Calculated properties

SnCs$_{2}$I$_{2}$Br$_{4}$ (I4/mmm) / HSE06 / theoretical bandgap: 1.55 eV; vs expt.: SnCs2I2Br4 (alloy, Fm-3m): band gap 1.63 eV (film, from diffuse reflectance spectra)